## Co2MnSn (space group F-43m), (110) surface
r²SCAN results
surface formation energy: 1.11 J m-2

## triclinic Cs2Cu3NiF10 (space group No. 2)
r2SCAN+U results
atomic volume: 15.3 Å³/atom

## monoclinic Fe13Ge2 (space group No. 12)
a learned potential, Reuss's bound at 300 K, on a structure that the potential relaxed and DFT didn't results
Reuss bulk modulus at 300 K from a machine-learning interatomic potential: 162.0 GPa

## rhombohedral ordered Mg0.5Cd0.5O (space group No. 166)
AFQMC on cohesion (with the RPA's size correction) results
cohesive energy from auxiliary-field quantum Monte Carlo: 4.13 eV per atom
relative correlation contribution to the cohesive energy: 40.2 %

## Y6Co2Ga (space group Immm)
r²SCAN results
remark: the magnetic order is undecided
maximum on-site magnetic moment: 1.16 Bohr magnetons
μ_0M: 0.00 T
absolute spin polarisation at the Fermi level: 0.00 %
E(lowest non-FM order) − E(FM): -2 meV per magnetic atom

## Ti2Ta2NbC5 (space group C2/m)
r²SCAN results
magnetic moment per atom: 0.00 μ_B/atom

## tetragonal CaLuMn4Si4 (space group No. 123)
r²SCAN results
crystal density: 5.41 g/cc
formation energy with respect to competing phases: 19 meV per atom
E_coh: 4.33 eV per atom
density of states at the Fermi level: 0.55 per eV per atom

## Ga4Al2O9 (space group P-1)
r²SCAN results
bulk modulus B_0: 190 GPa

## tetragonal AgZn2AlS4 (space group No. 121)
r²SCAN results
atomic volume: 20.4 Å³/atom

## rhombohedral ordered PbTe0.5Se0.5 (space group No. 166)
HSE06 results
theoretical minimum direct energy gap: 0.94 eV
experiment: PbTe0.5Se0.5 (alloy, Fm-3m): band gap = 0.3 eV (300 K, optical gap)

## monoclinic Sr2YNbO6 (space group No. 14)
r²SCAN results
formation energy per atom: -3.40 eV per atom

## MnFe3Co4 (space group Im-3m)
r²SCAN results
shear modulus: 125 GPa
Young modulus: 311 GPa

## tetragonal Mn3Pd12Cd (space group No. 123)
r²SCAN results
shear modulus: 50 GPa
Young modulus: 136 GPa

## orthorhombic ordered Hg0.25Zn0.75Te (space group No. 31)
r²SCAN results
shear modulus: 21 GPa
Young modulus: 56 GPa

## trigonal Fe7Ni2 (space group No. 164)
r²SCAN results
formation energy per atom: -0.04 eV per atom

## hexagonal MnRu3 (space group No. 194)
r²SCAN results
crystal density: 11.03 g/cc
formation energy with respect to competing phases: 35 meV per atom
E_coh: 5.56 eV per atom
density of states at the Fermi level: 0.71 per eV per atom